Calculated properties

According to PET-MAD-S 1.6 (machine-learned potential), AgIn2 (R3m) has a V/N of 22.7 Å³/atom. When AgIn2 (I4/mcm) is measured, the volume is 22.17 Å³/atom (diffraction).
At the DFT-PBE level, ZnSiN2 (P3m1) shows a V/N of 10.8 Å³/atom.